Calculated properties

formula; space group; case; expt.; theory; remark; CBM effective mass [m_0]
HfSSe; R3m, No. 160; uniaxial [1-100] strain of +2%, laterally clamped; -; PBE+D3(BJ); -; 0.28
GaB3N3As; Pmm2, No. 25; -; -; PBE+D3(BJ); -; 0.48
In2Ga3As3P2; R3m, No. 160; -; -; DFT-LDA; -; 0.03
SnGeS2; Pmn2_1, No. 31; -; -; DFT-LDA; doubtful; 0.24
Ag3PO4; C2/c; -; -; GGA-PBE; -; 0.59
CaTiO3; Imma; on the lattice of SrTiO3; -; r2SCAN meta-GGA; doubtful; 0.81
BaTaSbO6; F-43m; on the lattice of SrTaSbO6; -; GGA-PBEsol; -; 0.37
Mg3GaAlO6; R3m; +1.5% uniaxial strain along [0001], other dimensions held; -; r2SCAN meta-GGA; -; 0.36
Al5PAsSb3; R3m; -; -; GGA-PBEsol; -; 0.12
In3Al5Sb8; Cm, No. 8; -; -; optB88-vdW; -; 0.05
ZnSiN2 (zinc silicon nitride); R3m, No. 160; -; -; GGA-PBEsol; -; 0.22
CaZn2N2; P-3m1, No. 164; -; -; DFT-LDA; -; 0.10
YSc2In2N5; Imm2, No. 44; +2% biaxial strain in (001), no Poisson relaxation; -; GGA-PBEsol; -; 0.28
K2NaScF6; P4/mmm; +0.8% biaxial strain in the (110) plane; -; DFT-LDA; doubtful; 4.28
orthorhombic ZnGeN2; Pna21; -1.2% biaxial strain in the (010) plane; -; GGA-PBE; -; 0.18
MgCd2SnO4; Amm2, No. 38; [010] axis strained uniaxially by -1%; -; PBE+D3(BJ); -; 0.33
Sr2HfZrO6; Fm-3m, No. 225; at p = 3 GPa; -; GGA-PBEsol; -; 0.47
Cu2InAlO4; P2/m; -; -; r2SCAN+rVV10; -; 0.55
Ba2YNbO6; Fm-3m; -1% biaxial strain in the (111) plane; -; rev-vdW-DF2; doubtful: the result may have an error that comes from the set-up or the analysis; 0.64
Cu2O; Pn-3m; +2.4% biaxial strain in the (110) plane, other dimensions held; unstrained Cu2O (cuprite, Pn-3m): electron mass 0.99 m_e; r2SCAN meta-GGA; -; 0.91
YSc2Ga2N5; Imm2; on the lattice of YSc2In2N5; -; DFT-LDA; doubtful; 0.16
tetragonal lanthanum vanadate; -; (100) plane strained biaxially by +1%; -; GGA-PBEsol; -; 1.20
AlNbO4 (aluminum niobate); P-4m2, No. 115; at p = 10 GPa; -; GGA-PBEsol; doubtful; 0.71
HfSi3C4; P3m1, No. 156; at p = 3 GPa; -; GGA-PBEsol; -; 0.42